{"compound": "BiAuNa2", "space_group": "Cmcm", "method": "GGA-PBEsol", "formation enthalpy [eV atom⁻¹]": -0.3}
{"compound": "PdTiTe4", "space_group": "P-3m1", "method": "OFR2", "formation enthalpy [eV atom⁻¹]": -0.5}
{"compound": "α-vanadium pentoxide", "space_group": "Pmmn", "method": "PET-MAD-S 1.6+D3(BJ) (machine-learned potential)", "volume [A^3/atom]": 13, "expt.": "volume = 12.80 Å³/atom (292 K, diffraction)"}
{"compound": "GaIn2N2As", "space_group": "P3m1", "system": "+3% shear strain between [1-100] and [11-20]", "method": "MACE-MPA-0 (machine-learned potential)", "E_strained − E_unstrained [meV/atom]": 2.164, "shear stress τ [GPa]": 1.263}
{"compound": "wolframite-type magnesium tungstate", "system": "-0.8% biaxial strain in the (001) plane", "method": "HSE", "calculated direct band gap [eV]": 4.954, "expt.": "MgWO4 (P2/c): optical gap = 4.17 eV (at an unstated temperature, by ultraviolet–visible spectroscopy, on a sample made by solid-state reaction)"}
{"compound": "SiS2 (silicon disulfide)", "space_group": "Fdd2", "method": "GGA-PBEsol", "calculated energy band gap [eV]": 2.9}
{"compound": "O (oxygen)", "space_group": "C2/m", "method": "HSE06+D3(BJ)", "volume [A^3/atom]": 13}
{"compound": "CuAu2Mg3", "space_group": "Cmmm", "method": "PET-OMat-S (machine-learned potential)", "volume [A^3/atom]": 17}
{"compound": "orthorhombic perovskite yttrium indium oxide", "system": "-1.5% biaxial strain in the (001) plane", "method": "r²SCAN", "volume [A^3/atom]": 13, "expt.": "unstrained YInO3 (P63cm): volume = 13.86 Å³/atom (diffraction)"}
{"compound": "Nb2LuK3O8", "space_group": "P-3m1", "method": "r2SCAN+D3(BJ)-ATM", "electron effective mass [m₀]": 1.06}
{"compound": "ordered In0.2Ga0.4Al0.4Sb", "space_group": "R3m", "method": "PBE0", "calculated energy band gap [eV]": 1.4}
{"compound": "Ru3WSi4", "space_group": "R3", "method": "HSE", "remark": "without LO-TO splitting", "ω_max(Γ) [cm⁻¹]": 449}